DFT results

(010)-oriented ordered Ga₀.₅Al₀.₅As surface (Cm), 8.0-Å-thick slab; HSE06@PBE; ionization energy 5.73 eV
(100)-oriented t-HfO₂ surface, 7.2-Å-thick slab; PW91; ionization energy 5.88 eV
CsI, film, in (001) orientation,, ca. 8 Å thick, outermost cesium exchanged for rubidium; HSE03; ionization energy 6.18 eV
(11-20)-oriented YAlN₂ surface (R3m), 6.8-Å-thick slab; LDA; ionization energy 3.80 eV
3R-GaSe, 2D sheet, 2-layer stack; PBE+D4; ionization energy 5.47 eV [measured: GaSe (P-6m2): ionisation energy 5.4 eV (ultraviolet photoemission in ultrahigh vacuum)]
(11-20)-oriented GaAlNAs surface (P3m1), 7.0-Å-thick slab; LDA; ionization energy 5.09 eV
SnSSe (C2/m), 2D sheet, 2-layer stack; PBE+D3(BJ); ionization energy 6.14 eV
(001)-oriented ordered Ge₀.₄Si₀.₆ surface (C2/m), 5.4 Å film with H-terminated surfaces; r²SCAN; ionization energy 5.44 eV
(100)-oriented ordered Sn₀.₅Ge₀.₅O₂ surface (I-4m2), 5.9-Å-thick slab; RPBE; ionization energy 6.14 eV
Ge₂PBr (Pmn2₁), 2D sheet, 1-layer slab; HSE06@PBE; ionization energy 5.72 eV
stishovite (SiO2) (P42/mnm), (001) surface, 8.0 Å film; r²SCAN; ionization energy 7.12 eV [measured: SiO2 (amorphous): ionisation energy 9.4 eV]
rhombohedral BN, 2D sheet, 1-layer slab; HSE; ionization energy 6.64 eV
(010)-oriented ordered CsK₀.₅Rb₀.₅S₃ surface (Cm), 11.4-Å-thick slab; vdW-DF-cx; ionization energy 4.14 eV
LiPN2 (I-42d), (110) surface, 9.7 Å film; HSE06@PBE; ionization energy 7.05 eV
(10-10)-oriented MgZn₅O₆ surface (P31m), 9.7-Å-thick slab; PBE+D3; ionization energy 6.32 eV
(010)-oriented Pb₂SnSe₂Te surface (Imm2), 12.4-Å-thick slab; GGA-PBE; ionization energy 4.19 eV
AlOCl (Pmmn), 2D sheet, 1-layer slab; PBEsol+D3; ionization energy 7.77 eV
ZrSSe (P3m1), 2D sheet, 3-layer stack; PBE+D3(BJ) (remark: doubtful); ionization energy 5.71 eV
beta-Ga2O3 (C2/m), (100) surface, 11.9 Å film; HSE06@PBE; ionization energy 8.39 eV
beta-InSe (P6₃/mmc), 2D sheet, 1-layer slab; LDA; ionization energy 6.11 eV
(010)-oriented Ta₂O₅ surface (Cmmm), 19.5-Å-thick slab; GGA-PBEsol; ionization energy 5.64 eV
(001)-oriented GeSi₂N₄ surface (P2₁/m), 13.6-Å-thick slab; GGA-PBE; ionization energy 5.87 eV
SnZnSe₂ (R3m), 2D sheet, 3-layer stack; PBE0@PBE (remark: doubtful); ionization energy 4.95 eV
(010)-oriented Zn₃S₂Se surface (Imm2), 5.8-Å-thick slab; r²SCAN; ionization energy 5.93 eV